Task: estimate the DFT-HSE06 result for HgF₂ (mercury fluoride) [P4₂/mnm, No. 136].
Answer: calculated direct band gap 2.99 eV

Task: estimate the DFT-HSE06 result for Ba₆SrYb₂Al₆O₁₈ [Pnnm, No. 58].
Answer: calculated direct band gap 2.00 eV

Task: estimate the DFT-HSE06 result for K₂AgAlAs₂ (potassium silver aluminum arsenide) [Ibam, No. 72].
Answer: calculated direct band gap 1.38 eV, D_calc 3.94 g/cc and decomposition energy ΔEd (compound minus competing phases) 1 meV atom⁻¹

Task: estimate the DFT-r2SCAN result for MnTi₂O₄ (manganese titanium oxide) [Pnnm, No. 58].
Answer: calculated direct band gap 0.18 eV

Q: What does DFT-HSE06 give for CeV4O12 [I41/acd]?
A: The calculated direct band gap is 3.14 eV.

Q: What does DFT-HSE06 give for LaYMgSiO6 [P21]?
A: The calculated direct band gap is 6.78 eV, the D_calc is 5.83 g/cc and the decomposition energy ΔEd (compound minus competing phases) is 92 meV atom⁻¹.

Q: What does HSE06+D3 give for RhB [F-43m]?
A: The calculated direct band gap is 0.75 eV, the calculated energy gap including spin-orbit interaction is 0.54 eV, the D_calc is 7.94 g/cc and the decomposition energy ΔEd (compound minus competing phases) is 538 meV atom⁻¹.

Task: estimate the DFT-HSE06 result for SrAl₂Ge₂As₂ [R-3m, No. 166].
Answer: calculated direct band gap 1.01 eV

Task: estimate the DFT-HSE06 result for AgGaSi₂As₂P₂ [C2, No. 5].
Answer: calculated direct band gap 1.26 eV and calculated energy gap including spin-orbit interaction 1.20 eV

Task: estimate the DFT-HSE06 result for ordered Cs₀.₅Rb₀.₅Bi [P2₁, No. 4].
Answer: calculated direct band gap 0.78 eV and calculated energy gap including spin-orbit interaction 0.42 eV

Task: estimate the DFT-HSE06 result for Co2RhS4 [Imma].
Answer: calculated direct band gap 1.51 eV

Task: estimate the DFT-HSE06 result for BiAsO4 [I41/amd].
Answer: calculated direct band gap 4.92 eV

Task: estimate the DFT-HSE06 result for BaCaSn2Te2O12 [P312].
Answer: calculated direct band gap 4.70 eV

Q: What does DFT-HSE06 give for InS [P63/mmc]?
A: The calculated direct band gap is 1.70 eV and the calculated energy gap including spin-orbit interaction is 1.70 eV.
As measured, InS (orthorhombic, Pnnm) has a smallest direct gap of 2.58 eV (single crystal, 10 K, optical absorption) and a band gap of 2.07 eV (4.2 K).

Q: What does DFT-HSE06 give for ThSiC₂ [I-42d, No. 122]?
A: The calculated direct band gap is 0.91 eV.

Task: estimate the DFT-HSE06 result for wolframite-type MgWO₄.
Answer: calculated direct band gap 4.94 eV
In experiments on MgWO4 (P2/c), the band gap is 4.95 eV (77 K, excitation threshold of thermally stimulated luminescence).

Q: What does DFT-HSE06 give for ordered Cd₀.₅Zn₀.₅Sb [P2₁/c, No. 14]?
A: The calculated direct band gap is 0.77 eV.

Task: estimate the r2SCANh result for NaZnSnSb (sodium zinc tin antimonide) [P2₁2₁2₁, No. 19].
Answer: calculated direct band gap 1.01 eV, D_calc 5.17 g/cc and decomposition energy ΔEd (compound minus competing phases) 72 meV atom⁻¹

Q: What does DFT-HSE06 give for Ta₂V₄O₉ (tantalum vanadium oxide) [P-3c1, No. 165]?
A: The calculated direct band gap is 2.00 eV and the calculated energy gap including spin-orbit interaction is 1.76 eV.

Task: estimate the DFT-HSE06 result for LiVRuSi [F-43m].
Answer: calculated direct band gap 1.47 eV

Q: What does r2SCAN+rVV10 give for NbV₃O₁₀ (niobium vanadium oxide) [P-4m2, No. 115]?
A: The calculated direct band gap is 1.51 eV.

Task: estimate the DFT-HSE06 result for CsTlP2S6 [Imm2].
Answer: calculated direct band gap 2.86 eV

Q: What does DFT-HSE06 give for ordered SnSe₀.₅S₀.₅ [Pmc2₁, No. 26]?
A: The calculated direct band gap is 1.54 eV, the D_calc is 5.42 g/cc and the decomposition energy ΔEd (compound minus competing phases) is 5 meV atom⁻¹.

Q: What does DFT-HSE06 give for YAgCu4O8 [I-4]?
A: The calculated direct band gap is 1.26 eV.

Q: What does HSE06+D3 give for ordered W₀.₅Mo₀.₅Se₂ [P-6m2, No. 187]?
A: The calculated direct band gap is 1.86 eV, the D_calc is 8.73 g/cc and the decomposition energy ΔEd (compound minus competing phases) is 2 meV atom⁻¹.
In experiments on W0.5Mo0.5Se2 (alloy, P63/mmc), the smallest direct gap is 1.56 eV (optical absorption at room temperature).

Q: What does DFT-HSE06 give for BaGe₂O₅ [Cmce, No. 64]?
A: The calculated direct band gap is 3.96 eV, the D_calc is 6.12 g/cc and the decomposition energy ΔEd (compound minus competing phases) is 59 meV atom⁻¹.

Task: estimate the DFT-r2SCAN result for pyrochlore Bi₂Sn₂O₇.
Answer: calculated direct band gap 3.47 eV

Task: estimate the DFT-HSE06 result for villiaumite (NaF).
Answer: calculated direct band gap 8.64 eV
Experiment gives it a band gap of 11.5 eV (approximate value).

Task: estimate the DFT-HSE06 result for Ac₂Ti₂O₇ (actinium titanium oxide) [Cmc2₁, No. 36].
Answer: calculated direct band gap 4.50 eV

Task: estimate the DFT-HSE06 result for LiTlS [P4/nmm].
Answer: calculated direct band gap 1.95 eV

Task: estimate the DFT-HSE06 result for delafossite AgAlO2 [R-3m].
Answer: calculated direct band gap 4.14 eV and calculated energy gap including spin-orbit interaction 2.83 eV
In the lab, AgAlO2 (R-3m) shows a band gap of 3.2 eV (3-layer polytype, powder, diffuse reflectance).

Q: What does DFT-HSE06 give for CaO₂ (calcium oxide) [C2/c, No. 15]?
A: The calculated direct band gap is 5.32 eV.